{"formula": "Al4NPAs2", "sg": "#8", "case": "+3% equibiaxial strain in (001)", "xc": "GGA-PBEsol", "computed E_gap [eV]": 0.00}
{"formula": "Ca2CuGe", "sg": "Amm2", "xc": "PET-OMat-S (machine-learned potential)", "shear modulus (VRH average) [GPa]": 19.79, "aggregate Young's modulus Y (VRH) [GPa]": 51.15, "polycrystalline Poisson's ratio ν (Hill average)": 0.292, "polycrystalline longitudinal sound velocity [km/s]": 4.327, "aggregate shear-wave velocity V_S [km/s]": 2.345, "elastic Debye temperature θ_D [K]": 266.6}
{"formula": "TiRh", "sg": "#129", "xc": "rSCAN", "density of states within about 0.2 eV of the Fermi energy [states/eV per atom]": 1.108, "average v_F [10⁵ m/s]": 3.078}
{"formula": "Sr2TiFeO6", "sg": "#225", "case": "in the Sr2RuFeO6 lattice", "xc": "MACE-MPA-0 (machine-learned potential)", "polycrystalline longitudinal sound velocity [km/s]": 6.643, "aggregate shear-wave velocity V_S [km/s]": 3.626, "elastic Debye temperature θ_D [K]": 518.2}
{"formula": "Sc2AlN3", "sg": "Immm", "xc": "PW91", "volume per atom [Å^3/atom]": 10.6}
{"formula": "Zr2S3Te", "sg": "R-3m", "xc": "GGA-PBE", "volume per atom [Å^3/atom]": 25.6}
{"formula": "KBiO3 (potassium bismuthate)", "sg": "#167", "xc": "GGA-PBE", "remark": "doubtful: the gap is so narrow that the bands may be crossed or inverted", "computed smallest direct gap [eV]": 0.108}
{"formula": "cubic Laves phase ScNi2", "case": "+0.5% equibiaxial strain in (001)", "xc": "PET-OMAD-S (machine-learned potential)", "elastic strain energy [meV/atom]": 0.436, "average in-plane stress (σ_xx + σ_yy)/2 (tensile > 0) [GPa]": 1.047}
{"formula": "In3GaSb4", "sg": "#156", "case": "+4.5% equibiaxial strain in (0001)", "xc": "RPBE", "remark": "doubtful", "density of states within about 0.2 eV of the Fermi energy [states/eV per atom]": 0.058}
{"formula": "BaSrTi2O6", "sg": "P4/mmm", "case": "-0.75% uniaxial strain along [001]", "xc": "GGA-PBE", "lattice parameter a [Å]": 3.996, "unit cell dimension c [Å]": 7.913, "crystal density [g/cm^3]": 5.477, "mean distance to the closest neighbouring atom [Å]": 2.141, "shortest center-to-vertex distance in the Sr coordination polyhedron [Å]": 2.764, "distance from Sr to its farthest first-shell neighbor [Å]": 2.825}
{"formula": "WMoS4", "case": "2D sheet, +4% equibiaxial in-plane strain", "xc": "GGA-PBE", "conduction band minimum below the vacuum level [eV]": 4.70}
{"formula": "ErAgOS", "sg": "I-4m2", "xc": "r²SCAN", "remark": "doubtful", "density of states within about 0.2 eV of the Fermi energy [states/eV per atom]": 0.715, "spin polarization near the Fermi level [%]": -93.09}
{"formula": "NbMo3C2N2", "sg": "#6", "xc": "PET-MAD-S 1.6 (machine-learned potential)", "softest optical mode frequency at q = 0 (negative if unstable) [cm-1]": 147.4}
{"formula": "Ge2BiGaTe5", "sg": "P3m1", "xc": "rev-vdW-DF2", "lattice parameter a [Å]": 4.218, "unit cell dimension c [Å]": 16.97, "crystal density [g/cm^3]": 6.742, "mean distance to the closest neighbouring atom [Å]": 2.943, "shortest center-to-vertex distance in the Ga coordination polyhedron [Å]": 2.785, "distance from Ga to its farthest first-shell neighbor [Å]": 3.104}
{"formula": "eta2-AlCu", "xc": "PET-MAD-S 1.6 (machine-learned potential)", "relative total energy (P-1 phase taken as zero) [meV/atom]": 0.03}
{"formula": "Ti2MoN3", "sg": "#71", "xc": "PET-OMat-S (machine-learned potential)", "ΔE_f [eV atom⁻¹]": -1.26}
{"formula": "Si2GeO6", "sg": "#5", "case": "+1.6% equibiaxial strain in (001)", "xc": "rev-vdW-DF2", "electron band mass [m_e]": 0.52}
{"formula": "TaRhCo2", "sg": "#123", "case": "-0.75% equibiaxial strain in (100)", "xc": "AM05", "computed E_gap [eV]": 0.00}
{"formula": "LiH (lithium hydride)", "sg": "#225", "case": "+1% equibiaxial strain in (001)", "xc": "GW (G0W0 from PBE)", "computed E_gap [eV]": 4.73}
{"formula": "Li16Sb2N8O", "sg": "#148", "case": "under an applied pressure of 9 GPa", "xc": "GGA-PBE", "directional harmonic mean hole mass ⟨1/m_h*⟩⁻¹ [m_e]": 0.836}
{"formula": "RuFeS4", "sg": "P2/m", "xc": "GGA-PBEsol", "aggregate shear-wave velocity V_S [km/s]": 4.678, "elastic Debye temperature θ_D [K]": 638.3}
{"formula": "Na3BN2", "sg": "#14", "case": "-0.8% equibiaxial strain in (100)", "xc": "r²SCAN", "lattice parameter a [Å]": 5.691, "unit-cell parameter b [Å]": 7.822, "unit cell dimension c [Å]": 7.750, "crystal density [g/cm^3]": 2.222, "mean distance to the closest neighbouring atom [Å]": 1.888, "shortest center-to-vertex distance in the N coordination polyhedron [Å]": 1.346, "measured": "Na3BN2 (P21/c): a = 5.724, b = 7.944, c = 7.893 Å (X-ray powder diffraction, on the paper's own axes); unstrained Na3BN2 (monoclinic, P21/c): density 2.15 g/cm³ (X-ray density from lattice parameters)"}
{"formula": "SnSiO4", "sg": "#166", "case": "under an applied pressure of 4 GPa", "xc": "rigid-ion Morse (force field)", "volume per atom [Å^3/atom]": 21.7}
{"formula": "As4P3Cl3", "sg": "#7", "xc": "PBE+D3(BJ)", "softest optical mode frequency at q = 0 (negative if unstable) [cm-1]": 22.78}
{"formula": "LiBiS2", "sg": "#166", "xc": "SevenNet-0 (machine-learned potential)", "volume per atom [Å^3/atom]": 21.8}
{"formula": "TiPt3Si4", "sg": "#6", "case": "+1.5% equibiaxial strain in (001)", "xc": "r²SCAN", "remark": "doubtful: the average over energy may be far from the value at the Fermi level itself, and can even change the other way", "density of states within about 0.2 eV of the Fermi energy [states/eV per atom]": 0.514}
{"formula": "In2AlP2Sb", "sg": "I-4m2", "case": "+0.75% biaxial strain in the (001) plane", "xc": "PET-MAD-S 1.6 (machine-learned potential)", "remark": "without LO-TO splitting", "highest Γ-point phonon frequency [cm-1]": 378}
{"formula": "Pd2Si (dipalladium silicide)", "sg": "#225", "xc": "GGA-PBEsol", "density of states within about 0.2 eV of the Fermi energy [states/eV per atom]": 0.575, "average v_F [10⁵ m/s]": 5.506}
{"formula": "Ga2SeS", "sg": "#164", "xc": "PBE+D3(BJ)", "remark": "without LO-TO splitting", "highest Γ-point phonon frequency [cm-1]": 336, "measured": "GaSe0.5S0.5 (alloy, layered hexagonal, P63/mmc): highest zone-centre phonon 340 cm⁻¹ (Raman spectroscopy)"}
{"formula": "Hg6TeS2Se3", "sg": "C2", "xc": "PET-OMAD-S (machine-learned potential)", "bulk modulus B_0 [GPa]": 50}
{"formula": "2H-gallium monophosphide", "xc": "vdW-DF-cx", "volume per atom [Å^3/atom]": 20.8, "measured": "GaP (F-43m): volume 20.24 Å³/atom (diffraction)"}
{"formula": "L12 PdCu3", "sg": "Pm-3m", "case": "-4.5% biaxial strain in the (001) plane", "xc": "MEAM (force field)", "volume per atom [Å^3/atom]": 11.7, "measured": "unstrained PdCu3 (Pm-3m): volume 12.56 Å³/atom (diffraction)"}